Simulation summary

KLiTe (P-6m2) / DFT (PBEsol) (remark: doubtful) / harmonic mean of the directional hole effective masses: 0.722 m_0
Ca4Bi6O13 (Amm2), at 10 GPa / hybrid DFT (HSE06) / computed VBM–CBM gap: 2.78 eV [experiment: Ca4Bi6O13 (Amm2) at ambient pressure: band gap = 2.82 eV (powder, diffuse reflectance)]
ordered Hf0.5Ti0.5Fe2 (#216) / hybrid DFT (HSE06) (remark: doubtful) / near-Fermi-level density of states (DOS, window half-width ≈ 0.2 eV): 0.317 states/eV per atom / spin polarization ratio near the Fermi energy: 14.17 % / largest single-site spin moment (m_max): 2.774 μB
CdSnTeO6 (#149), at the lattice parameters of CdGeTeO6 / r2SCAN0 / computed lowest direct bandgap: 5.792 eV
rubidium silver hydride RbAg2H3 (#71), at the lattice parameters of RbNa2H3 / DFT (LDA) / near-Fermi-level density of states (DOS, window half-width ≈ 0.2 eV): 0.154 states/eV per atom
Ta3W2Co intermetallic (#123), at the lattice parameters of Ta3W2Mo / hybrid DFT (HSE06) / near-Fermi-level density of states (DOS, window half-width ≈ 0.2 eV): 0.555 states/eV per atom
cesium copper indium chloride Cs2CuInCl6 (#225) / DFT (PBEsol) / volume: 25.8 A^3/atom
scandium hafnium nitride Sc2HfN (#71) / AM05 / near-Fermi-level density of states (DOS, window half-width ≈ 0.2 eV): 0.817 states/eV per atom / Fermi-surface average of vF: 2.809 10⁵ m/s
AgInSTe (#9) / sX-LDA / computed VBM–CBM gap: 1.00 eV
rubidium sodium calcium fluoride Rb2NaCaF6 (#225), 6 GPa / hybrid DFT (HSE06) (remark: doubtful: a missing or small moment may come from starting with too little spin, or none) / near-Fermi-level density of states (DOS, window half-width ≈ 0.2 eV): 1.241 states/eV per atom
ordered Ba0.5Sr0.5Te (#166), +3% uniaxial deformation along [11-20] / DFT (r2SCAN) / unit-cell parameter c: 23.62 Å / density: 4.825 g/cm^3 / mean nearest-neighbour (NN) spacing: 3.404 Å / shortest Ba nearest-neighbour distance: 3.497 Å / largest Ba–ligand distance in the first coordination shell: 3.526 Å / average transverse strain: -0.841 %
Ba2Pd2Si3Ge3 (C2) / HISS / volume: 20.5 A^3/atom
Rh2CoAl4 intermetallic (#166) / DFT (r2SCAN) / ΔHf: -0.78 eV/atom
tantalum oxide Ta2O5 (#65), 3 GPa / DFT (PBEsol) / volume: 13.6 A^3/atom [experiment: Ta2O5 (Pmmm) at ambient pressure: volume = 12.73 Å³/atom (diffraction)]
strontium calcium magnesium antimonide SrCa2Mg6Sb6 (#162) / PET-OMat-S (machine-learned potential) / ΔHf: -0.72 eV/atom
potassium iridium sulfide KIrS2 (#164) / mBEEF / harmonic mean of the directional hole effective masses: 0.972 m_0
ScSbSe3 (#11) / DFT (LDA) (remark: doubtful: it relaxed to a cell whose proportions differ from the given one's by over 8%) / volume: 25.3 A^3/atom
ilmenite-type ZnSiO3 / DFT (r2SCAN) / a-axis length: 4.748 Å / unit-cell parameter c: 13.77 Å / density: 5.242 g/cm^3 / mean nearest-neighbour (NN) spacing: 1.811 Å [experiment: a = 4.746, c = 13.757 Å (ilmenite), density = 5.253 g/cm³ (ilmenite, X-ray density, powder X-ray diffraction)]
Al3BSb4 (Amm2) / DFT (PBEsol) / volume: 26.2 A^3/atom
Pd4CuAl3 intermetallic (#123) / vdW-DF2 / ΔHf: -0.69 eV/atom
Rb2SCl4I2 (#139) / DFT (PBEsol) (remark: doubtful) / ⟨ε∞⟩: 12.07 / mean long-wavelength refractive index: 3.475
zinc sulfide ZnS (#156), (10-10) biaxial strain, ε = -0.5% / DFT (PBEsol) / softest optical mode frequency at q = 0 (negative if unstable): 32.77 1/cm
BSi2P (#122) / PET-MAD-S 1.6+D3(BJ) (machine-learned potential) / softest optical mode frequency at q = 0 (negative if unstable): 212.4 1/cm
LaTi2Ni intermetallic (#123), at the lattice parameters of LaSc2Ni / BEEF-vdW / computed VBM–CBM gap: 0.00 eV
ordered Hf0.5Ti0.5WO4 (#65) / PET-OMAD-S (machine-learned potential) / compression modulus: 248 GPa
PdSeO3 (#11), (001) biaxial strain, ε = -2.4% / DFT (LDA) / volume: 13.7 A^3/atom [experiment: unstrained PdSeO3 (P21/m): volume = 15.14 Å³/atom (193 K, diffraction)]
thallium tin iodide TlSnI3 (#148) / r2SCAN+rVV10 / harmonic mean of the directional hole effective masses: 0.420 m_0 / Hill-averaged shear modulus GH: 1.58 GPa / VRH-averaged elastic modulus E: 4.60 GPa / elastic stiffness constant C11: 15.99 GPa / elastic stiffness constant C12: 14.77 GPa
cobalt aluminum silicide Co3Al2Si (#123) / DFT (r2SCAN) / total magnetic moment per atom: 0.24 μB/atom
In8Bi3P5 (I-4m2) / hybrid DFT (HSE06) / computed VBM–CBM gap: 0.00 eV
magnesium zinc telluride Mg5ZnTe6 (#162), +2% uniaxial deformation along [0001] / HISS+SOC / volume: 26.0 A^3/atom
ordered Sc0.5In0.25Ga0.25N (#38), -3.6% uniaxial deformation along [100] / DFT (r2SCAN) / volume: 13.8 A^3/atom
iridium platinum nickel silicide IrPtNi2Si2 (#99) / RPA@r2SCAN / ΔHf: -0.51 eV/atom